DFT results

| compound | symmetry | functional | bulk modulus K [GPa] | experiment |
|---|---|---|---|---|
| Tl4S3 | P21/c | r2SCAN+rVV10 | 28 | - |
| calcite-type scandium orthoborate | R-3c | r2SCAN | 176 | bulk modulus 166 GPa (synchrotron powder XRD in a diamond anvil cell at room temperature) |
| C15 GdIr2 | - | r2SCAN | 209 | - |
| AgGeMg2Se4 | I-42m | r2SCAN+rVV10 | 49 | - |
| I8Na6Sr | Fm-3m | r2SCAN+rVV10 | 16 | - |
| SnZr5 | Cmmm | r2SCAN | 98 | - |
| AsAu3Ca4 | I4/mmm | r2SCAN | 56 | - |
| anatase-type zirconium(IV) oxide | - | r2SCAN | 185 | ZrO2 (P21/c): bulk modulus 187 GPa (single crystal, average of single-crystal elastic constants from Brillouin scattering) |
| In3SZr5 | P63/mcm | r2SCAN | 112 | - |
| CdUO4 (cadmium monouranate) | Cmmm | r2SCAN | 133 | - |
| C12H36AgBiI12N4 | P-1 | r2SCAN+rVV10 | 14 | - |
| CuS4ScTi | Imma | r2SCAN | 89 | - |